Computed values

ScSe$_2$ (C2/m) was studied in AFQMC on the volume (with the RPA's size correction), where its bulk modulus by AFQMC equals 44 GPa, its volume by AFQMC equals 23.79 Å³ per atom and its correction by AFQMC to the volume equals -2.8 %. Within AFQMC on the volume (with the RPA's size correction and r²SCAN's curve), β-molybdenum disilicide is found to have a bulk modulus by AFQMC of 199 GPa and a volume by AFQMC of 13.51 Å³ per atom. As measured, MoSi2 (tetragonal, I4/mmm) has a bulk modulus of 188.7 GPa (298 K, about 95% dense, 5.966 g/cc). As measured, MoSi2 (I4/mmm) has a volume of 13.42 Å³/atom (diffraction).